DFT results

rhombohedral Ba<sub>2</sub>CuO<sub>2</sub>Cl [R-3m] | LDA+U | mean atomic volume 23 Å³ per atom [lab value: volume = 24.99 Å³/atom (diffraction)]
monoclinic Ca<sub>3</sub>Zr<sub>2</sub>TiN<sub>6</sub> [C2/m] | AM05 | calculated lowest direct bandgap 0.947 eV